{"compound": "Sc2Mg3Ti2B12N", "space_group": "R3m", "method": "r²SCAN", "magnetic moment [μB/atom]": 0.0}
{"compound": "LiMnF₃", "space_group": "R3c, no. 161", "method": "the RPA on the rivals' mixture (on r2SCAN's orbitals)", "energy above the rivals' mixture by the RPA [meV per atom]": 25}
{"compound": "LiMg₂Ga₂AlTe₅", "space_group": "Cmcm, no. 63", "method": "r2SCAN+rVV10", "volume [Å³/atom]": 31}
{"compound": "CuAlO₂", "space_group": "P6₃/mmc, no. 194", "system": "temperature: 300, grain: 20", "method": "Boltzmann equation in PET-MAD, on a structure that the potential relaxed and DFT didn't", "mean lattice thermal conductivity in grains of 20 nm at 300 K by the Boltzmann equation in a learned potential [W/(m K)]": 15.64}
{"compound": "Ca₂ZnSiTe", "space_group": "P6₃/mmc, no. 194", "system": "temperature: 300", "method": "HSE", "remark": "k-mesh untested", "lattice thermal conductivity in its best direction at 300 K by the Boltzmann equation in HSE06 [W/(m K)]": 4.04, "mean lattice thermal conductivity with one isotope of each element at 300 K by the Boltzmann equation in HSE06 [W/(m K)]": 3.79, "lattice thermal conductivity along a at 300 K by the Boltzmann equation in HSE06 [W/(m K)]": 4.04, "lattice thermal conductivity along b at 300 K by the Boltzmann equation in HSE06 [W/(m K)]": 4.04, "lattice thermal conductivity along c at 300 K by the Boltzmann equation in HSE06 [W/(m K)]": 2.90}
{"compound": "CaLa₃ZnAl₅Th₄Si₆O₁₀", "space_group": "R3m, no. 160", "method": "r2SCAN, with independent particles", "film's extinction coefficient k at 365 nm": 2.10, "film's refractive index n at 365 nm": 3.00}
{"compound": "2H-MoTe₂", "lab value": "MoTe2 (P21/m): formation enthalpy -84 kJ/mol, or -0.2902 eV/atom (powder, 298.15 K, quoted from O'Hare and Hope)", "method": "r²SCAN", "formation energy [eV/atom]": -0.3}
{"compound": "2H-MoSe2", "space_group": "P63/mmc", "lab value": "electronic permittivity 17.1 (2H, in the basal plane, infrared reflectivity)", "method": "HSE06, on the structure from r2SCAN+D4", "electronic permittivity in HSE06": 12.59}
{"compound": "LiMoO₂", "space_group": "R3̄m, no. 166", "method": "r2SCAN+U", "formation energy [eV/atom]": -2.1}
{"compound": "ZnFeO₂", "space_group": "P4̄m2, no. 115", "system": "element: Fe", "method": "r2SCAN+U, with a core hole and no reference", "mean Fe 2p3/2 binding energy with a core hole in r2SCAN+U [eV]": 709.46}
{"compound": "AgHgZn₂", "space_group": "Cmcm, no. 63", "method": "r²SCAN", "volume [Å³/atom]": 17}
{"compound": "V3PtN", "space_group": "Pm-3m", "method": "r²SCAN", "density [g/cm³]": 9.82, "energy above competing phases [meV/atom]": -2, "cohesive energy [eV/atom]": 5.83, "states at Fermi level [per eV per atom]": 0.37}